Computed values

When PtFe in R-3m is calculated with revTPSS (remark: doubtful: it includes the strain energy of another functional's geometry), the ΔHf is -0.11 eV/atom. When PtFe (P4/mmm) is measured, the formation enthalpy is -45.9 kJ/mol (give or take 0.02).
When Hg2STe in P-4m2, tetragonal (lattice fixed to that of Cd2STe) is calculated with Stillinger-Weber (force field), the bulk modulus K is 51 GPa.
When titanic chloride in P2/c, monoclinic is calculated with r2SCAN+rVV10, the calculated band gap Eg is 2.72 eV.
When PbSbS2Br in C2/m, monoclinic is calculated with PBE (remark: doubtful: it includes the strain energy of another functional's geometry), the ΔHf is -0.51 eV/atom.
When GeHfO4 in P-6m2, hexagonal is calculated with PBEsol, the ΔHf is -2.42 eV/atom.
When VSiC2 in P63mc is calculated with PBEsol, the near-Fermi-level density of states (DOS, window half-width ≈ 0.2 eV) is 0.474 states/eV per atom.
When LaBi2AlO6 in R3, rhombohedral (lattice fixed to that of LaBi2FeO6) is calculated with PBE, the ⟨dNN⟩ is 2.095 Å and the mean bond length between the Al site and its 6 nearest neighbours is 2.012 Å.
We ran PBEsol on zinc tin nitride in R-3m, rhombohedral (remark: without LO-TO splitting) and found that its highest-frequency Γ mode without LO–TO splitting is 547 1/cm.
We ran PBE+D3 on Mg2SnSiN4 in I-4 and found that its hole conductivity effective mass (directional harmonic mean) is 1.057 m_e.
We ran PET-OMat-S (machine-learned potential) on a sheet of In3AlGa2Se6 (biaxially strained in plane by +2.4%) and found that its strain-induced change in total energy is 8.268 meV atom⁻¹ and its mean normal membrane stress (tension positive) is 1.546 N/m.
We ran LDA on lithium tetrabromopalladate in P4/mmm, tetragonal and found that its average electron effective mass is 0.52 m_e.
When Ta5NbC6 in P-6 (at 6 GPa) is calculated with PBE, the lattice parameter along the a axis is 5.256 Å, the c lattice constant is 6.009 Å, the volumetric mass density is 12.36 g/cm^3, the ⟨dNN⟩ is 2.158 Å, the shortest bond length from Nb to its first coordination sphere is 2.201 Å and the distance from niobium to the furthest atom in its first coordination sphere is 2.201 Å.